Computed values

formula  symmetry  system  functional  remark  volume [Å³/atom]  measured
ordered ZnSe$_{0.5}$Te$_{0.5}$  P3m1  -  Stillinger-Weber (force field)  -  25.6  -
Au$_3$Cu$_3$Sn$_2$  Pmm2  -  PBEsol  -  16.6  -
Al$_2$S$_3$  P-3m1  -  PBE+D3(BJ)  -  18.1  -
TlI  F-43m  -  PBEsol  -  57.7  TlI (Pm-3m): volume = 36.99 Å³/atom (diffraction)
HfTiOs$_2$As$_2$  Amm2  -  PET-OMat-S (machine-learned potential)  -  16.0  -
Cs$_2$TlMnCl$_6$  Fm-3m  -  vdW-DF-C09  -  28.7  -
AgInAsCl  I2$_1$2$_1$2$_1$  -1% biaxial strain in the (001) plane  optB88-vdW  -  28.5  -
Ga$_4$Al$_2$P$_3$As$_3$  P3m1  -1% uniaxial strain along [11-20]  PET-OMat-S+D3(BJ) (machine-learned potential)  -  21.4  -
CoCuAl2  P4/mmm  at 2 GPa  SevenNet-l3i5 (machine-learned potential)  doubtful: it relaxed to a cell whose proportions differ from the given one's by over 8%  12.6  -
BaW$_6$O$_{18}$  P6mm  -3% biaxial strain in the (0001) plane  PET-MAD-S 1.6 (machine-learned potential)  -  13.6  -
Al$_3$PAs$_2$  I-4m2  -  LDA  -  21.7  -
Mo$_3$Ir  Pmm2  -  PBE  -  15.5  -
Sc$_2$O$_3$  P-3m1  -  MACE-MPA-0 (machine-learned potential)  -  11.3  Sc2O3 (Ia-3): volume = 11.96 Å³/atom (diffraction)
TaSiCSn  Pmm2  -0.8% biaxial strain in the (001) plane  PBE  -  17.0  -
rock-salt SrSe  -  -  PBE  -  31.3  volume = 30.23 Å³/atom (diffraction)
Ni$_3$Fe  I4/mmm  -  MEAM (force field)  -  11.2  Ni3Fe (Pm-3m): volume = 11.14 Å³/atom (diffraction)
Fe$_2$RuPb  Fm-3m  -  SevenNet-l3i5 (machine-learned potential)  -  15.4  -
ScGa$_2$Al$_3$N$_6$  C2/m  -  PBEsol  -  9.2  -
Li$_2$TaNbO$_6$  C2/m  -  PET-OMat-S (machine-learned potential)  -  12.8  -
inverse spinel MgGa$_2$O$_4$  Imma  -  GFN1-xTB (tight binding)  -  10.6  -
ordered Cd$_{0.8}$Hg$_{0.2}$Te  I-4  -  Stillinger-Weber (force field)  -  33.9  -
baddeleyite-type HfO$_2$  -  at 3 GPa  SevenNet-l3i5 (machine-learned potential)  -  11.5  HfO2 (P21/c) at ambient pressure: volume = 11.53 Å³/atom (diffraction)
SnGeSi6  P-42m  at 0.5 GPa  SevenNet-0 (machine-learned potential)  -  22.0  -
Sr$_2$PbSnO$_6$  P4/mmm  -  r2SCAN  -  14.4  -
InGaAlAs3  P3m1  -  LDA  -  24.0  -
Hf$_2$ZrGeO$_8$  R3m  -  r2SCAN  -  10.4  -
Na$_2$Re$_2$AsP  P4mm  +1.5% biaxial strain in the (001) plane  PET-OMat-S (machine-learned potential)  -  19.3  -
MgSnZn$_2$O$_4$  C2/m  at 12 GPa  PBE+D3(BJ)  -  10.7  -
alpha-Ga$_2$O$_3$  R-3c  -  PBEsol  -  9.7  Ga2O3 (C2/m): volume = 10.44 Å³/atom (273 K, diffraction)
CrAs  P63/mmc  -  MACE-MPA-0 (machine-learned potential)  -  16.5  CrAs (Pnma): volume = 15.57 Å³/atom (diffraction)
NbTe$_4$  P4/mcc  -  PBE  -  30.5  volume = 28.88 Å³/atom (diffraction)
antifluorite Rb2S  Fm-3m  at 3 GPa  PET-MAD-S 1.6 (machine-learned potential)  -  34.2  Rb2S (Fm-3m) at ambient pressure: volume = 37.31 Å³/atom (diffraction)